First-principles data

With PBEsol, we obtain for MgBeSi2As4 (I-4) a θD from the mean sound velocity of 378.9 K.
Calculations on NiPt5Fe2 (I4/mmm, tetragonal) with PBEsol yield a density of states N(E) averaged over approximately EF ± 0.4 eV of 1.041 states/eV per atom, an electron spin polarization in an energy window around EF of -48.48 %, a VRH shear modulus G of 103.5 GPa, a VRH-averaged elastic modulus E of 272.6 GPa, a maximum phonon frequency at Γ (simulation cell) of 232.8 cm-1 and a highest spin magnetic moment among all atomic sites of 3.196 μ_B.
Calculations on Ta2Al3Sn (Fmmm) with LDA yield a density of states N(E) averaged over approximately EF ± 0.4 eV of 0.430 states/eV per atom.
Calculations on AgCuAl4 (R-3m) with PET-MAD-S 1.6 (machine-learned potential) yield a VRH shear modulus G of 46.68 GPa, a VRH-averaged elastic modulus E of 120.8 GPa, an elastic stiffness coefficient c11 of 163.9 GPa, an elastic stiffness coefficient c12 of 70.06 GPa, an elastic stiffness coefficient c13 of 59.11 GPa and an elastic stiffness coefficient c33 of 174.6 GPa.
Calculations on Sr2MgSe3 (P-3m1, trigonal) with r2SCAN yield a harmonic mean of the directional hole effective masses of 0.448 mₑ.
With MN12-L, we obtain for Mg2GaGe (Amm2, orthorhombic) a computed band gap of 0.00 eV.
Calculations on Cu3Se2 (R32) with r2SCAN yield a density of states N(E) averaged over approximately EF ± 0.4 eV of 0.665 states/eV per atom and a maximum phonon frequency at Γ (simulation cell) of 209.0 cm-1.
Calculations on HfSnPtSe6 (R3, rhombohedral) with rVV10 (remark: without LO-TO splitting) yield a maximum zone-center phonon frequency (no LO-TO splitting) of 208 cm-1.
With HSE06, we obtain for Al4TiO8 (C2/m, monoclinic) a computed direct gap Eg,dir of 4.194 eV.
Calculations on BaSi2 (barium disilicide) (P6/mmm, hexagonal) with r2SCAN yield a lattice parameter a of 4.118 Å, a lattice constant c of 5.116 Å, a calculated density of 4.277 g/cc, a nearest-neighbor distance averaged over all atoms of 2.749 Å, a shortest Si–neighbor distance in the first coordination shell of 2.378 Å and a maximum first-shell bond length around silicon of 2.378 Å. As measured, BaSi2 (P6/mmm) has a = 4.39, c = 4.83 Å (diffraction). As measured, BaSi2 (orthorhombic BaSi2 type, Pnma) has a density of 3.68 g/cm³.
Calculations on Na4BaSb2 (R-3m, rhombohedral) with PBEsol yield an elastic stiffness coefficient c13 of 11.93 GPa, an elastic stiffness coefficient c33 of 37.33 GPa, an elastic stiffness coefficient c44 of 12.85 GPa, a Poisson's ratio (Voigt–Reuss–Hill average) of 0.235, a vL (polycrystal) of 3.513 km s⁻¹ and an isotropic aggregate VS of 2.067 km s⁻¹.
With BLYP, we obtain for RhCuTe4 (P2/m, monoclinic) a computed band gap of 0.00 eV.
With PET-OMat-S (machine-learned potential), we obtain for SrSnV2O8 (P-3m1, trigonal) a lowest zone-center optical phonon frequency (negative if imaginary) of -53.13 cm-1.
With rSCAN, we obtain for CuAgZnGeS4 (I-4, tetragonal) a harmonic mean of the directional hole effective masses of 0.371 mₑ.
Calculations on Zn3Al3SbAs2Se3 (Cm, monoclinic) with PET-MAD-S 1.6 (machine-learned potential) yield an isotropic aggregate VS of 2.678 km s⁻¹ and a θD from the mean sound velocity of 307.7 K.
Calculations on Ti6PdCd (Pm-3) with rVV10 yield a computed band gap of 0.00 eV.